{"formula": "Fe3CoPdNi7", "sg": "Pmm2", "xc": "PET-OMat-S (machine-learned potential)", "formation energy [eV per atom]": -0.1}
{"formula": "baddeleyite-type titanium dioxide", "measured": "TiO2 (phase not stated): formation enthalpy = -944.7 kJ/mol (298 K)", "xc": "LAK", "remark": "doubtful: it includes the strain energy of another functional's geometry", "formation energy [eV per atom]": -3.4}
{"formula": "ordered In0.8Ga0.2P", "sg": "Imm2, no. 44", "xc": "DFT (PBEsol)", "formation energy [eV per atom]": -0.2}
{"formula": "CoTa2", "sg": "I4/mcm, no. 140", "xc": "revPBE", "remark": "doubtful: it includes the strain energy of another functional's geometry", "formation energy [eV per atom]": -0.2}
{"formula": "NbMo3S8", "sg": "P-6m2, no. 187", "xc": "DFT (PBE)", "remark": "doubtful: it includes the strain energy of another functional's geometry", "formation energy [eV per atom]": -0.9}
{"formula": "Hf3SrBa2O9", "sg": "P4/mmm, no. 123", "xc": "r2SCAN meta-GGA", "formation energy [eV per atom]": -3.7}
{"formula": "CoCu", "sg": "I41/amd", "xc": "DFT (PBE)", "formation energy [eV per atom]": 0.2}
{"formula": "ordered Mg0.2Zn0.8S", "sg": "R3m, no. 160", "xc": "DFT (PBEsol)", "formation energy [eV per atom]": -0.9}
{"formula": "B3P2As", "sg": "Cm, no. 8", "xc": "r2SCAN+D3(BJ)", "remark": "doubtful: it includes the strain energy of another functional's geometry", "formation energy [eV per atom]": -0.3}
{"formula": "GeTa2C2Sn", "sg": "P3m1, no. 156", "xc": "DFT (PBE)", "formation energy [eV per atom]": 0.4}
{"formula": "AlTaTiC", "sg": "P-3m1, no. 164", "xc": "DFT (PBE)", "remark": "doubtful: it includes the strain energy of another functional's geometry", "formation energy [eV per atom]": -0.7}
{"formula": "ZrGeSi2O8", "sg": "P3m1, no. 156", "xc": "DFT (PBEsol)", "formation energy [eV per atom]": -2.5}
{"formula": "GaNO4", "sg": "P3221", "xc": "SevenNet-l3i5 (machine-learned potential)", "formation energy [eV per atom]": -0.5}
{"formula": "HfTa3C2O2", "sg": "P3m1", "xc": "MACE-MPA-0 (machine-learned potential)", "formation energy [eV per atom]": -1.0}
{"formula": "CSi9", "sg": "R3m", "xc": "DFT (PBE)", "formation energy [eV per atom]": 0.2}
{"formula": "Hf3Ge3N8", "sg": "R-3m, no. 166", "xc": "MACE-MPA-0 (machine-learned potential)", "formation energy [eV per atom]": -0.8}
{"formula": "Zn3S2Se", "sg": "R3", "xc": "PET-MAD-S 1.6+D3(BJ) (machine-learned potential)", "formation energy [eV per atom]": -1.0}
{"formula": "AlIrRuTi", "sg": "P4mm, no. 99", "xc": "DFT (PBEsol)", "formation energy [eV per atom]": -0.9}
{"formula": "ordered CoCl1.5I1.5", "sg": "Amm2, no. 38", "xc": "rev-vdW-DF2", "formation energy [eV per atom]": -0.6}
{"formula": "InGa3Al2N6", "sg": "Cm", "xc": "PET-OMat-S+D3(BJ) (machine-learned potential)", "formation energy [eV per atom]": -0.8}
{"formula": "Sc2GaAl2Sb5", "sg": "Cm", "case": "Cm order with 50% unlike pairs", "xc": "DFT-LDA", "remark": "doubtful: it includes the strain energy of another functional's geometry", "formation energy [eV per atom]": -0.2}
{"formula": "Zr2SnSrO6", "sg": "Pmm2, no. 25", "xc": "DFT (PBE)", "formation energy [eV per atom]": -2.9}
{"formula": "ordered Ge0.5Sn0.5C", "sg": "P3m1, no. 156", "xc": "DFT-LDA", "formation energy [eV per atom]": 1.0}
{"formula": "calcium stannate (CaSnO3)", "sg": "Amm2, no. 38", "xc": "MACE-MPA-0+D3(BJ) (machine-learned potential)", "formation energy [eV per atom]": -2.4}
{"formula": "aluminum nitride (AlN)", "measured": "formation enthalpy = -318 kJ/mol (298 K, Kubaschewski thermochemical tables)", "xc": "PBEsol+SOC", "remark": "doubtful: it includes the strain energy of another functional's geometry", "formation energy [eV per atom]": -1.5}
{"formula": "IrRu3Si4", "sg": "Pm", "xc": "DFT (PBEsol)", "remark": "doubtful: it includes the strain energy of another functional's geometry", "formation energy [eV per atom]": -0.6}
{"formula": "NbRuO4", "sg": "Cmmm, no. 65", "xc": "PBE+rVV10L", "remark": "doubtful: it includes the strain energy of another functional's geometry", "formation energy [eV per atom]": -1.9}
{"formula": "FeCdLi2F7", "sg": "Ima2, no. 46", "xc": "PBE+U", "formation energy [eV per atom]": -2.8}
{"formula": "In3Ag5O4", "sg": "C2/m", "xc": "SevenNet-0 (machine-learned potential)", "formation energy [eV per atom]": -0.3}
{"formula": "Cu2NCl", "sg": "C2, no. 5", "xc": "DFT (PBEsol)", "formation energy [eV per atom]": 0.3}
{"formula": "InBiSTe2", "case": "sheet", "xc": "PET-OMAD-S (machine-learned potential)", "formation energy [eV per atom]": -0.2}
{"formula": "MoCrN2", "sg": "P4/mmm, no. 123", "xc": "PET-OMat-S (machine-learned potential)", "formation energy [eV per atom]": -0.3}